Computed values

Task: estimate the PBE0 result for marcasite-type osmium diphosphide in Pnnm.
Answer: calculated bandgap energy 2.1 eV
As measured, it has a band gap of 1.2 eV (powder, 300 K, optical reflectance).

Q: What does r²SCAN+rVV10 give for CsCl-type ScAl?
A: The atomic volume is 19 Å3/atom.